Calculated properties

formula; symmetry; measured; method; result
NiRb2F6; Fm-3m, No. 225; a = 8.462 Å (diffraction); PBEsol; "unit cell dimension a 8.396 Å; crystallographic density D_x 3.857 g/cm^3; average distance from each atom to its closest neighbor 2.055 Å; shortest F–neighbor distance in the first coordination shell 1.790 Å; longest F bond length in the first coordination shell 1.790 Å"
Sc3Si2N3O4; I-4m2, No. 119; -; r2SCAN; "unit cell dimension a 3.496 Å; cell length c 18.60 Å; crystallographic density D_x 4.341 g/cm^3; average distance from each atom to its closest neighbor 1.914 Å; shortest Sc–neighbor distance in the first coordination shell 2.042 Å; longest Sc bond length in the first coordination shell 2.702 Å"